{"formula": "Pd2LiBi", "sg": "P4/mmm", "case": "(110) surface, 4.8 Å film", "xc": "PBEsol", "γ_surf [J/m2]": 0.45}
{"formula": "IrS2", "sg": "Pa-3", "case": "(001) surface, 8.5 Å film", "xc": "PBE", "remark": "doubtful: it includes the strain energy of another functional's geometry", "γ_surf [J/m2]": 0.55}
{"formula": "trigonal TaNbN2 (tantalum niobium nitride)", "sg": "P31m", "case": "neutral nitrogen vacancy (next to 3 Nb and 2 Ta), 36-atom cell", "xc": "PBE", "electronic density of states near the Fermi level (within about 0.4 eV) [states/eV per atom]": 0.212}
{"formula": "monoclinic Ru2Ir intermetallic", "sg": "C2/m", "case": "(001) surface plane, 18.7 Å film", "xc": "vdW-DF-cx", "remark": "doubtful: it includes the strain energy of another functional's geometry", "γ_surf [J/m2]": 3.84}
{"formula": "cubic Ta3TiC4 (tantalum titanium carbide)", "sg": "Pm-3m", "xc": "r2SCAN", "electronic density of states near the Fermi level (within about 0.4 eV) [states/eV per atom]": 0.292}
{"formula": "cubic rhenium trioxide", "case": "tantalum on the rhenium site, 1 in 8", "xc": "RPBE", "remark": "doubtful", "substitution energy E_sub [eV]": -3.49}
{"formula": "SrPd2As2", "sg": "P4/nmm", "case": "(100) surface, 9.0 Å film", "xc": "PBE", "calculated energy band gap [eV]": 0.00, "experiment": "bulk SrPd2As2 (I4/mmm): band gap 0 eV (a metal, no gap)"}
{"formula": "Si2GeN4", "sg": "P21/m", "case": "S substituting for N (site 4 of 4), 1 in 16", "xc": "r2SCAN", "cell spin magnetic moment [Bohr magnetons]": 1, "maximum site-projected spin moment [Bohr magnetons]": 0.324}
{"formula": "MoAsBr", "case": "sulfur on the bromine site in a sheet, 1 in 12", "xc": "HSEsol", "calculated largest spacing between adjacent energy levels near the Fermi level [eV]": 0.931, "calculated highest occupied to lowest unoccupied eigenvalue gap [eV]": 0.431, "maximum site-projected spin moment [Bohr magnetons]": 0.158}
{"formula": "chalcopyrite CuGaTe2", "sg": "I-42d", "case": "(110) surface, 8.5 Å film", "xc": "r2SCAN", "calculated energy band gap [eV]": 1.12, "experiment": "bulk CuGaTe2 (chalcopyrite, I-42d): band gap 1.23 eV"}
{"formula": "trigonal Ta3NbS8 (tantalum niobium sulfide)", "sg": "P-3m1", "case": "two-dimensional structure, 3 layers", "xc": "r²SCAN+D3(BJ)", "work function [eV]": 5.27}
{"formula": "hexagonal lithium peroxide", "sg": "P63/mmc", "xc": "r²SCANh", "calculated largest spacing between adjacent energy levels near the Fermi level [eV]": 3.745, "calculated highest occupied to lowest unoccupied eigenvalue gap [eV]": 3.745, "experiment": "optical gap 3.0 eV (powder, 295 K, UV/Vis diffuse reflectance)"}
{"formula": "W2TeSe3", "sg": "P3m1", "xc": "rev-vdW-DF2", "calculated energy band gap [eV]": 0.80}
{"formula": "NbN", "case": "(10-10) film, about 8 Å thick, with Ta for the outermost Nb", "xc": "PBE", "work function [eV]": 3.97}
{"formula": "cubic zinc disulfide(001) surface", "sg": "Pa-3", "case": "12.0 Å film", "xc": "HSE06@PBE", "EA [eV]": 3.34}
{"formula": "rutile GeO2", "sg": "P42/mnm", "case": "(001) surface, 4.3 Å film", "xc": "PET-MAD-S 1.6 (machine-learned potential)", "γ_surf [J/m2]": 2.47}
{"formula": "orthorhombic W4Ge3Si5", "sg": "Amm2", "case": "neutral tungsten vacancy (next to 1 Ge and 9 Si), 24-atom cell", "xc": "optB88-vdW", "electronic density of states near the Fermi level (within about 0.4 eV) [states/eV per atom]": 0.234}
{"formula": "hexagonal vanadium nitride(11-20) surface", "sg": "P63mc", "case": "4.5 Å film", "xc": "PBE", "electronic density of states near the Fermi level (within about 0.2 eV) [states/eV per atom]": 0.680}
{"formula": "BiSbSeTe2", "sg": "C2/m", "case": "sheet, 1 layer", "xc": "PBE+D3(BJ)", "EA [eV]": 4.34}
{"formula": "beta-quartz silica", "xc": "PBEsol", "mean atomic volume [A^3/atom]": 13.8, "experiment": "volume 13.23 Å³/atom (diffraction)"}
{"formula": "half-Heusler LuPtBi(110) surface", "case": "4.7 Å film", "xc": "optB88-vdW", "remark": "doubtful", "electronic density of states near the Fermi level (within about 0.2 eV) [states/eV per atom]": 0.183}
{"formula": "niobium disulfide", "case": "two-dimensional structure", "xc": "PBEsol", "work function [eV]": 5.40}
{"formula": "orthorhombic HfTi3N2 (hafnium titanium nitride)", "sg": "Amm2", "case": "(010) surface plane, 13.9 Å film", "xc": "PBEsol", "γ_surf [J/m2]": 2.41}
{"formula": "CuS2", "sg": "Pa-3", "xc": "AM05", "electronic density of states near the Fermi level (within about 0.4 eV) [states/eV per atom]": 0.489}
{"formula": "monoclinic LaYNb2O8 (lanthanum yttrium niobium oxide)", "sg": "P2", "xc": "PBE", "theoretical density [g/cc]": 5.663, "mean NN distance [Å]": 1.991, "a [Å]": 5.220, "lattice parameter b [Å]": 5.630, "unit cell dimension c [Å]": 5.433, "interaxial angle β in the conventional cell [°]": 95.97}
{"formula": "hexagonal CeNiAs (cerium nickel arsenide)", "sg": "P63/mmc", "case": "neutral nickel vacancy, 24-atom cell, from the pure elements", "xc": "PBEsol", "formation energy [eV]": 0.91}
{"formula": "monoclinic PtPdF8 (platinum palladium fluoride)", "sg": "C2", "case": "(100) surface plane, 10.1 Å film", "xc": "PBE", "work function [eV]": 8.58}
{"formula": "hexagonal molybdenum phosphide", "sg": "P63/mmc", "xc": "PBEsol", "remark": "doubtful: it includes the strain energy of another functional's geometry", "ΔE_f [eV/atom]": -0.70}
{"formula": "monoclinic InGaAl2O6 (indium gallium aluminum oxide)", "sg": "Cm", "case": "neutral antisite indium on the aluminum sublattice (site 2 of 2), 30-atom cell", "xc": "LDA", "calculated largest spacing between adjacent energy levels near the Fermi level [eV]": 2.635, "calculated highest occupied to lowest unoccupied eigenvalue gap [eV]": 2.635}
{"formula": "α-GeSe", "sg": "Pnma", "case": "sheet, 1 layer", "xc": "LDA", "remark": "doubtful", "cleaving energy [J/m2]": 0.41}
{"formula": "trigonal SnPt2Se6 (tin platinum selenide)", "sg": "P-3m1", "case": "neutral oxygen at an interstitial site, 36-atom cell", "xc": "LDA", "electronic density of states near the Fermi level (within about 0.4 eV) [states/eV per atom]": 0.155}
{"formula": "trigonal silicon carbide", "sg": "P3m1", "case": "boron on the carbon site (site 3 of 5), 20% B", "xc": "PBE", "calculated highest occupied to lowest unoccupied eigenvalue gap [eV]": 0.000}